Simulation summary

Measurements on ZnTe (F-43m) find a highest zone-centre phonon of 177 cm⁻¹ (zinc blende, single crystal, 300 K, off-resonance Raman). Within GGA-PBEsol, cubic ZnTe (remark: without LO-TO splitting) is found to have a top optical phonon of 181 cm⁻¹. In experiments on ZrSiS (P4/nmm), the highest zone-centre phonon is 347 cm⁻¹ (tetragonal PbFCl-type, single crystal, 300 K, Raman spectroscopy). Within rev-vdW-DF2, ZrSiS (P4/nmm) (remark: without LO-TO splitting) is found to have a top optical phonon of 342 cm⁻¹. Bi2Mo2O9 (P21/c) was studied in HSE (remark: without LO-TO splitting), where its top optical phonon equals 970 cm⁻¹. Experiment gives HgTe (zinc blende, F-43m) a highest zone-centre phonon of 116 cm⁻¹ (film, 1.5 K, resonant Raman scattering). Within rVV10, cubic HgTe (F-43m) (remark: without LO-TO splitting) is found to have a top optical phonon of 100 cm⁻¹. Experiment gives MgWO4 (P2/c) a highest zone-centre phonon of 916.8 cm⁻¹ (wolframite, 298 K, highest Raman-active mode, Ag; infrared modes not listed, Raman spectroscopy). wolframite-type MgWO4 (P2/c) was studied in optB88-vdW (remark: without LO-TO splitting), where its top optical phonon equals 893 cm⁻¹. Experiment gives BiCu3S3 (P212121) a highest zone-centre phonon of 331 cm⁻¹ (film, Raman). wittichenite BiCu3S3 was studied in PET-MAD, harmonic, on a structure that the potential relaxed and DFT didn't (remark: without LO-TO splitting), where its top optical phonon equals 350 cm⁻¹. In the lab, ZnSe (F-43m) shows a highest zone-centre phonon of 205 cm⁻¹ (zinc blende, powder, 300 K, Raman scattering). cubic ZnSe was studied in r2SCAN+rVV10 (remark: without LO-TO splitting), where its top optical phonon equals 209 cm⁻¹. As measured, CuO (C2/c) has a highest zone-centre phonon of 633.5 cm⁻¹ (monoclinic tenorite, powder, in situ Raman). monoclinic CuO (C2/c) was studied in revPBE (remark: without LO-TO splitting), where its top optical phonon equals 505 cm⁻¹. In the lab, GaP (F-43m) shows a highest zone-centre phonon of 367 cm⁻¹ (zinc blende, Raman spectroscopy). zinc-blende GaP (F-43m) was studied in SCAN (remark: without LO-TO splitting), where its top optical phonon equals 360 cm⁻¹. Experimentally, Y3Al5O12 (Ia-3d) has a highest zone-centre phonon of 857 cm⁻¹ (garnet, powder, 300 K, Raman spectroscopy). Within optB86b-vdW, yttrium aluminum garnet (Y3Al5O12) (remark: without LO-TO splitting) is found to have a top optical phonon of 847 cm⁻¹. Measurements on ZrSnS3 (Pnma) find a highest zone-centre phonon of 331.5 cm⁻¹ (single crystal, 5 K, Raman). ZrSnS3 (Pnma) was studied in r2SCANh (remark: without LO-TO splitting), where its top optical phonon equals 338 cm⁻¹. In the lab, LiF (Fm-3m) shows a highest zone-centre phonon of 305.2 cm⁻¹. Within B3LYP, LiF (Fm-3m) (remark: without LO-TO splitting) is found to have a top optical phonon of 270 cm⁻¹. Measurements on CdF2 (Fm-3m) find a highest zone-centre phonon of 315 cm⁻¹ (300 K, Raman scattering). Within BLYP, fluorite CdF2 (Fm-3m) (remark: without LO-TO splitting) is found to have a top optical phonon of 279 cm⁻¹. When FeSi (P213) is measured, the highest zone-centre phonon is 454 cm⁻¹ (cubic B20, single crystal, 4 K, far-infrared reflectivity). Within r2SCANh, ε-FeSi (P213) (remark: without LO-TO splitting) is found to have a top optical phonon of 446 cm⁻¹. Measurements on CsCl (Pm-3m) find a highest zone-centre phonon of 101 cm⁻¹ (film, far-infrared transmission). Within PBE+D3, B2 CsCl (remark: without LO-TO splitting) is found to have a top optical phonon of 89 cm⁻¹. Experiment gives SrS (Fm-3m) a zone-centre TO phonon of 185 cm⁻¹. rock-salt SrS (Fm-3m) was studied in r2SCAN+D3 (remark: without LO-TO splitting), where its top optical phonon equals 191 cm⁻¹. InTe (Fm-3m) was studied in rev-vdW-DF2 (remark: without LO-TO splitting), where its top optical phonon equals 85 cm⁻¹. Measurements on LaVO4 (P21/c) find a highest zone-centre phonon of 881 cm⁻¹ (monazite, infrared). Within PBE+U, LaVO4 (P21/c) (remark: without LO-TO splitting) is found to have a top optical phonon of 862 cm⁻¹. Within r2SCAN-L, CdI2-type ZrSe2 (remark: without LO-TO splitting) is found to have a top optical phonon of 247 cm⁻¹. Within r2SCANh, chalcopyrite CuFeS2 (remark: without LO-TO splitting) is found to have a top optical phonon of 362 cm⁻¹. Experimentally, AlN (F-43m) has a highest zone-centre phonon of 646 cm⁻¹ (film, infrared spectroscopic ellipsometry). Within GGA-PBEsol, wurtzite AlN (remark: without LO-TO splitting) is found to have a top optical phonon of 713 cm⁻¹. Within LDA, KEuGeS4 (P21) (remark: without LO-TO splitting) is found to have a top optical phonon of 421 cm⁻¹. In experiments on Ge (Fd-3m), the highest zone-centre phonon is 301 cm⁻¹ (Raman spectroscopy). diamond-cubic Ge (Fd-3m) was studied in HSE (remark: without LO-TO splitting), where its top optical phonon equals 303 cm⁻¹. Measurements on AgF (Fm-3m) find a zone-centre TO phonon of 176 cm⁻¹ (low temperature). Within r2SCAN-L, rock-salt AgF (Fm-3m) (remark: without LO-TO splitting) is found to have a top optical phonon of 184 cm⁻¹.